Within PBE+D3, SnGeO4 [C2, no. 5] is found to have a calculated band gap of 2.28 eV.
A two-dimensional structure of InGaSe2 [P-3m1, no. 164] (1-layer) was studied in HSE03, where its calculated band gap equals 2.26 eV.
Within HSE03, the hafnium titanate (100) surface [I-4m2, no. 119] (thickness t = 7.8 Å) is found to have a calculated band gap of 4.24 eV. Experiment gives HfTiO4 (orthorhombic, Pbcn) an optical gap of 3.42 eV (nanostructure, nanocrystalline sputtered film, allowed indirect transition, optical transmission).
Within PBE+D3(BJ), Al6As4SbP [Cm, no. 8] is found to have a calculated band gap of 1.28 eV.
A (11-20)-cut slab of BAlN2 (ca. 9 Å thick, in the ordered crystal's own setting, outermost Al sites occupied by Sb) was studied in PBE0@PBE, where its calculated band gap equals 4.97 eV.
Within PBE0, Li2CrO4 [Cmcm] is found to have a calculated band gap of 4.55 eV.
Within PBE+D3(BJ), a two-dimensional structure of In3Ga3Se5Te [Cm, no. 8] (2L) is found to have a calculated band gap of 1.11 eV.
Within HSE06 hybrid DFT, the InGa2PSb2 (010) surface [Imm2, no. 44] (thickness t = 6.4 Å) (remark: doubtful: the step to a band edge, which was taken from another method's bands, may not hold here) is found to have a calculated band gap of 0.00 eV.
Within HSE06@PBE, a two-dimensional structure of Zn6P3I2Cl is found to have a calculated band gap of 1.76 eV.
A two-dimensional structure of AgGaBr4 [C2/m, no. 12] (2L) was studied in DFT-LDA, where its calculated band gap equals 1.07 eV.
Within HSE06@PBE, α-bismuth oxide [P2_1/c, no. 14] is found to have a calculated band gap of 3.30 eV. Measurements on Bi2O3 (P21/c) find a band gap of 2.85 eV (α, monoclinic).
the bismuth antimonide (11-20) surface [R3m, no. 160] (thickness t = 6.7 Å) was studied in PBE0@PBE, where its calculated band gap equals 1.07 eV.
the GeSi7 (010) surface [Cmm2, no. 35] (9.5 Å layer with hydrogen surface passivation) was studied in DFT-LDA, where its calculated band gap equals 0.67 eV.
Within HSE06@PBE, the α-quartz silica (0001) surface (thickness t = 10.9 Å) is found to have a calculated band gap of 5.68 eV. Experimentally, bulk SiO2 (quartz, P3121) has a band gap of 9.0 eV (approximate).
the In2GaAlO6 (11-20) surface [R-3, no. 148] (thickness t = 10.5 Å) was studied in DFT (PBEsol), where its calculated band gap equals 1.44 eV.
Within HSE06@PBE, tin disulfide [Fd-3m, no. 227] is found to have a calculated band gap of 2.02 eV. Measurements on SnS2 (2H polytype, hexagonal layered, P-3m1) find a band gap of 2.25 eV (single crystal, 300 K, FTIR optical absorption).